DFT results

At the hybrid DFT (HSE06) level, YNbN₂ (space group P6₃/mmc) ((0001)-plane biaxial strain: +1.5%) shows a volume of 12.3 Å³/atom.

According to AM05, ScKTe₂ (space group P4̄2₁m) has a volume of 33.4 Å³/atom.

At the GFN1-xTB (tight binding) level, Si₅C₂Ge₃ (space group R3m) shows a volume of 17.9 Å³/atom.

According to EAM (force field), L12 TiAl3 (space group Pm-3m) (-0.5% biaxial strain in the (001) plane) has a volume of 16.5 Å³/atom.

At the HSEsol level, Ti₂Co (space group I4/mcm) shows a volume of 14.2 Å³/atom. Experiment gives Ti2Co (Fd-3m) a volume of 12.70 Å³/atom (diffraction).

At the hybrid DFT (HSE06) level, cotunnite HfO₂ shows a volume of 9.9 Å³/atom. In experiments on HfO2 (P21/c), the volume is 11.53 Å³/atom (diffraction).

According to DFT (PBEsol), MoPt (space group Amm2) has a volume of 15.0 Å³/atom.

At the hybrid DFT (HSE06) level, Ga₂AlB₂P₅ (space group Cm) shows a volume of 16.5 Å³/atom.

At the DFT (LDA) level, cubic perovskite CaSnO₃ shows a volume of 12.6 Å³/atom. Experiment gives it a volume of 10.97 Å³/atom (diffraction).

According to DFT (PBEsol), LaLuO₃ (space group P3m1) (at 3 GPa) has a volume of 14.0 Å³/atom.

At the DFT (PBEsol) level, Nb8In (space group Fmmm) shows a volume of 17.9 Å³/atom.

At the hybrid DFT (HSE06) level, LaCoNiP₂ (space group I4̄m2) ((001)-plane biaxial strain: +2%) shows a volume of 16.2 Å³/atom.

According to GFN1-xTB (tight binding), GaAlAs₂ (space group Cm) has a volume of 22.8 Å³/atom.

At the DFT (r2SCAN) level, Co2CuAl3 (space group Cmmm) shows a volume of 11.8 Å³/atom.

According to SevenNet-0 (machine-learned potential), Au₃Al (space group P6₃/mmc) has a volume of 17.3 Å³/atom.

According to HISS, Ni₃Sn (space group I4/mmm) ((110)-plane biaxial strain: -3%) has a volume of 12.1 Å³/atom. Experimentally, unstrained Ni3Sn (Fm-3m) has a volume of 13.37 Å³/atom (diffraction).